First-principles data

HSE06 run on BaZnIn₃ (I4̄m2) finished: volume = 28.2 Å³ per atom
r²SCAN+rVV10 run on Zr₂V₃Ir (R3̄m) finished: formation energy = -0.48 eV per atom
WC run on α-tin (Fd3̄m), (001)-plane biaxial strain: +4.5%, cell clamped out of plane finished: density of states within about 0.2 eV of the Fermi level = 0.136 states/eV per atom
DD-PBE0 run on ScGaAl₂N₄ (P4̄2m) finished: computed band gap = 4.37 eV
HISS run on V₅Cu (Cmmm) finished: density of states within about 0.2 eV of the Fermi level = 0.723 states/eV per atom
PBEsol run on Hg₂InAlI₄ (P1), under biaxial strain of +0.75% in the (001) plane finished: longest distance from Al to its first shell of neighbours = 2.584 Å, strain normal to the (001) plane = -0.318 %
r2SCAN run on rutile tin dioxide (P4₂/mnm), under biaxial strain of -0.75% in the (100) plane (remark: without LO-TO splitting) finished: highest zone-center phonon frequency = 770 cm⁻¹ [measured: unstrained SnO2 (rutile, P42/mnm): highest zone-centre phonon = 782 cm⁻¹ (single crystal, B2g, Raman active)]
LDA run on iron monoaluminide (Pm3̄m) (remark: without LO-TO splitting) finished: highest zone-center phonon frequency = 369 cm⁻¹
DD-r²SCANH run on SiO2 (P21/c) finished: computed smallest direct gap = 10.48 eV [measured: SiO2 (P42/mnm): optical gap = 8.75 eV (single crystal, 290 K, optical absorption threshold)]
MACE-MPA-0 (machine-learned potential) run on RhNiMg₂ (P4/mmm) finished: bulk modulus = 97 GPa
vdW-DF-cx run on Au4Ca4Bi3Sb (P-43m) finished: density of states within about 0.4 eV of the Fermi level = 0.116 states/eV per atom, energy of mixing from AuCaBi and AuCaSb in the F-43m structure = 1.619 meV/atom
HSE06 run on Mg₂CdZnSe₂S₂ (Cm) (remark: doubtful: it includes the strain energy of another functional's geometry) finished: energy of mixing from Mg2CdZnSe4 and Mg2CdZnS4 in the Cm structure = 4.933 meV/atom